Computed values

Q: What does rSCAN give for the (110) surface plane of TaAs in I4$_{1}$md (t$_{film}$ = 4.9 Å) (remark: doubtful: it includes the strain energy of another functional's geometry)?
A: The surface energy γ is 1.59 J/m^2.

Q: What does DFT (PBEsol) give for ordered CsBr$_{0.75}$Cl$_{0.25}$ in Im$\bar{3}$m?
A: The compression modulus is 16 GPa.

Q: What does DFT (PBE) give for neutral $\mathrm{Va_{Ge}}$ in Si$_{4}$GeC$_{3}$ in P$\bar{4}$3m (32-atom cell, chemical potentials of the pure elements) (remark: doubtful)?
A: The E$_{f}$ is 1.04 eV.

Task: estimate the hybrid DFT (HSE06) result for ordered Hf$_{0.75}$Ti$_{0.25}$O$_{2}$ in Fmm2.
Answer: calculated band-gap energy 5.11 eV

Task: estimate the DFT (LDA) result for the (11$\bar{2}$0) surface plane of ordered ZnSe$_{0.5}$Te$_{0.5}$ in P3m1 (t$_{film}$ = 4.2 Å).
Answer: EA 3.12 eV

Q: What does r2SCAN+D3(BJ) give for a free-standing 2D crystal of CdCl$_{2}$ in R$\bar{3}$m (layer count 3)?
A: The cleavage energy E$_{cl}$ is 0.20 J/m^2.

Task: estimate the DFT (PBE) result for the (100) surface of Ga2Al3As5 in I-4m2 (8.1 Å film).
Answer: surface energy γ 0.65 J/m^2

Q: What does SevenNet-0 (machine-learned potential) give for neutral $\mathrm{Ga_{Al}}$ (site 1 of 3) in ordered Ga$_{0.5}$Al$_{1.5}$O$_{3}$ in R3 (40-atom cell, chemical potentials of the pure elements)?
A: The E$_{f}$ is 3.02 eV.

Task: estimate the DFT (PBEsol) result for sulvanite-type TaCu$_{3}$Se$_{4}$.
Answer: cell volume per atom 22.1 A^3/atom

Q: What does DFT (PBE) give for Mo in R$\bar{3}$m?
A: The density of states within about 0.4 eV of the Fermi energy is 0.653 states/eV per atom, the ħω_p (directional average) is 8.557 eV, the intraband plasma frequency ω$_{p}$ (E ∥ ab) is 8.570 eV, the ω$_{p}$ ∥ c is 8.530 eV, the direction-averaged resistivity scaling figure of merit (ρ$_{0λ}$) is 6.036 10⁻¹⁶ Ω m² and the bulk resistivity × MFP, basal plane is 6.004 10⁻¹⁶ Ω m².
Experimentally, Mo (Im-3m) has a plasma energy of 7.2 eV (295 K, Drude fit), a plasma energy of 7.46 eV (Drude fit by eye to infrared optical constants), a plasma energy of 7.46 eV (by Drude fit to optical constants) and a product of resistivity and mean free path of 7.7 10⁻¹⁶ Ω m² (film, 295 K, by Fuchs' model, Fuchs-Sondheimer fit of resistivity against thickness).

Task: estimate the r2SCAN+rVV10 result for NbHfN$_{2}$ in P$\bar{6}$m2 (remark: doubtful: it includes the strain energy of another functional's geometry).
Answer: E$_{form}$ -1.63 eV per atom

Q: What does WC give for the (100) surface plane of alpha-TiO (t$_{film}$ = 16.7 Å)?
A: The density of states within about 0.2 eV of the Fermi energy is 0.537 states/eV per atom.

Q: What does DFT (PBE) give for $\mathrm{Sb_{Te}}$ in Zn$_{2}$Cd$_{2}$S$_{3}$Te in P3m1 (on 1 of 4 sublattice sites)?
A: The cell length a is 4.085 Å, the c-axis lattice parameter is 13.92 Å, the mean dopant-site bond length (CN = 4) is 2.708 Å and the lattice volume change on a per-atom basis is -0.695 %.

Q: What does LAK give for GaAl$_{2}$GdO$_{6}$ in Cm?
A: The maximum site-projected spin moment is 6.698 μ_B.

Q: What does revPBE give for the (11$\bar{2}$0) surface plane of ordered Ga$_{0.5}$Al$_{0.5}$N in P3m1 (t$_{film}$ = 7.9 Å)?
A: The EA is 3.20 eV.

Q: What does WC give for L12 Au$_{3}$Pt in Pm$\bar{3}$m?
A: The density of states within about 0.4 eV of the Fermi energy is 0.443 states/eV per atom.